Computed values

When W5Ti2 (C2/m, No. 12) (under uniaxial strain of -0.8% in the [010] direction) is calculated with PBEsol, the volume per atom is 15.6 Å³ per atom.
We ran MACE-MPA-0 (machine-learned potential) on PbTi2NaO6 (C2/c, No. 15) and found that its volume per atom is 15.6 Å³ per atom.
When Au3Co3Fe (Cm, No. 8) (under uniaxial strain of -3% in the [100] direction) is calculated with PBEsol, the volume per atom is 13.5 Å³ per atom.
We ran r2SCAN+D3(BJ) on C22H8S6 (P-1, No. 2) (at p = 0.5 GPa) and found that its volume per atom is 11.5 Å³ per atom. In the lab, C22H8S6 (P-1) at ambient pressure shows a volume of 12.17 Å³/atom (298 K, diffraction).
When layered perovskite strontium pyroniobate (Cmc21, No. 36) (under uniaxial strain of -0.8% in the [001] direction) is calculated with r2SCAN, the volume per atom is 13.9 Å³ per atom. As measured, unstrained Sr2Nb2O7 (Cmc21) has a volume of 13.58 Å³/atom (diffraction).
When PtAgMo (Cmmm, No. 65) is calculated with r2SCAN+SOC, the volume per atom is 15.8 Å³ per atom.
When AuLaO2 (Pnnm, No. 58) (under biaxial strain of +1% in the (010) plane) is calculated with r2SCAN, the volume per atom is 17.2 Å³ per atom.
We ran PET-OMAD-S (machine-learned potential) on L11 PtCu (R-3m) (-1.6% biaxial strain in the (10-10) plane) and found that its volume per atom is 13.1 Å³ per atom.
When RhLa2CaO6 (R-3, No. 148) is calculated with r2SCAN, the volume per atom is 13.6 Å³ per atom.
When VNiSb2 (P63/mmc, No. 194) is calculated with MACE-MPA-0 (machine-learned potential), the volume per atom is 19.1 Å³ per atom.
When K3NbO8 (I-42m) is calculated with vdW-DF3-opt2, the volume per atom is 14.7 Å³ per atom.
When NiCoFe10 (P-1, No. 2) is calculated with HSE06, the volume per atom is 12.1 Å³ per atom.